Task: estimate the HSE06 result for Ge at the Al position (Ge_{Al}) in In2AlPSb2 (I-4m2) (1 in 5).
Answer: theoretical width of the largest electronic gap close to EF 0.464 eV and theoretical electronic gap between occupied and empty levels 0.000 eV

Task: estimate the r²SCANh result for H at the O position (H_{O}) (4-fold site) in YVO3 (Pnma) (1 in 24) (remark: doubtful).
Answer: theoretical width of the largest electronic gap close to EF 0.564 eV
As measured, undoped YVO3 (orthorhombic perovskite, G-type spin and C-type orbital order, Pnma) has a band gap of 1.5 eV (single crystal, 10 K, reflectivity with Kramers-Kronig analysis).

Q: What does evGW0@r²SCAN give for a neutral Ga-on-Cr antisite defect (Ga_{Cr}) in MgCrGaS4 (Imma) (28-atom cell)?
A: The theoretical width of the largest electronic gap close to EF is 2.098 eV and the theoretical electronic gap between occupied and empty levels is 2.098 eV.

Task: estimate the HSE06+D3(BJ) result for Cd substituting for In (site 2 of 2) in epsilon-InSe (P-6m2) (1 in 16).
Answer: theoretical width of the largest electronic gap close to EF 0.752 eV and theoretical electronic gap between occupied and empty levels 0.000 eV
Experiment gives undoped InSe (P-6m2) a band gap of 1.31 eV (4 K, near-band-edge photoluminescence peak).

Task: estimate the DD-r²SCANH result for Li2PbGeCl6 (R3).
Answer: theoretical width of the largest electronic gap close to EF 5.962 eV and theoretical electronic gap between occupied and empty levels 5.962 eV

Task: estimate the HSE06 result for Cu substituting for Hg in CdHgZn2Se4 (Pm) (1 in 4).
Answer: theoretical width of the largest electronic gap close to EF 0.569 eV, theoretical electronic gap between occupied and empty levels 0.361 eV, M_tot per cell 1 μB and largest local magnetic moment (spin contribution) 0.396 μB

Q: What does HISS give for a sheet of Mg2Al2S2Se3?
A: The theoretical width of the largest electronic gap close to EF is 2.854 eV and the theoretical electronic gap between occupied and empty levels is 2.854 eV.

Q: What does HSE06 give for I at the Se position (I_{Se}) in Ba2Zn2O2SeTe (P3m1) (1 in 4) (remark: doubtful)?
A: The theoretical width of the largest electronic gap close to EF is 0.844 eV, the M_tot per cell is 0.500 μB and the largest local magnetic moment (spin contribution) is 0.031 μB.

Q: What does r2SCAN give for MgHfN2 (I4_1/amd)?
A: The theoretical width of the largest electronic gap close to EF is 1.246 eV and the theoretical electronic gap between occupied and empty levels is 1.246 eV.

Q: What does DD-r²SCANH give for Sc at the Ti position (Sc_{Ti}) (site 2 of 2) in La4Ti3O12 (R-3) (1 in 6)?
A: The theoretical width of the largest electronic gap close to EF is 4.267 eV, the theoretical electronic gap between occupied and empty levels is 0.000 eV, the M_tot per cell is 1 μB and the largest local magnetic moment (spin contribution) is 0.300 μB.
In the lab, undoped La4Ti3O12 (R-3) shows a band gap of 3.9 eV (powder, diffuse reflectance).

Task: estimate the HSE06 result for calcium nitride hydride (R-3m).
Answer: theoretical width of the largest electronic gap close to EF 2.987 eV and theoretical electronic gap between occupied and empty levels 2.987 eV

Task: estimate the HSE06 result for a neutral P vacancy (site 1 of 4) in Al4P3As (Amm2) (32-atom cell) (remark: doubtful: a hybrid seldom loses a moment, so this one has probably kept a false state from its start).
Answer: theoretical width of the largest electronic gap close to EF 1.446 eV, theoretical electronic gap between occupied and empty levels 0.000 eV, M_tot per cell 0.000 μB and largest local magnetic moment (spin contribution) 0.000 μB